optB88-vdW gives h-BN (P63/mmc) (+0.75% shear strain between [11-20] and [1-100]) (remark: without LO-TO splitting) a highest optical phonon frequency at Γ of 1357 cm^-1. In the lab, unstrained BN (hexagonal, AA' stacking, P63/mmc) shows a highest zone-centre phonon of 1367 cm⁻¹ (infrared spectroscopy).
DFT (LDA) gives Cr<sub>2</sub>Nb<sub>2</sub>C<sub>3</sub>Si (P3m1) ((0001) in-plane biaxial strain of -0.5%) a lattice strain Δd/d<sub>0</sub> of the (0001) planes of 0.509 %.
PET-OMat-S (machine-learned potential) predicts that InGa<sub>5</sub>NSb<sub>5</sub> (Pmm2) has a mean atomic volume of 27.2 Å³ per atom.
DFT-PBEsol gives ZrNbO4 (P21/m) (on the lattice of ZrTiO4) a theoretical electronic band gap of 0.00 eV.
DFT (LDA) predicts that Mn2CoFe (P4/mmm) has a heat of formation of 0.12 eV per atom.
DFT (r2SCAN) predicts that BaSrZrTiO<sub>6</sub> (F-43m) (+2% biaxial strain in (001), no Poisson relaxation) has an elastic strain energy of 12.76 meV/atom and a mean in-plane normal stress in the tension-positive convention of 7.573 GPa.
GFN1-xTB (tight binding) gives ordered Sb<sub>0.5</sub>As<sub>2.5</sub>Ga<sub>2</sub> (I-4) a mean atomic volume of 25.2 Å³ per atom.
MACE-MPA-0 (machine-learned potential) gives ordered HgSe<sub>0.5</sub>Te<sub>0.5</sub> (P-4m2) (under uniaxial strain of -4.5% in the [001] direction, other dimensions fixed) (remark: without LO-TO splitting) a highest optical phonon frequency at Γ of 140 cm^-1.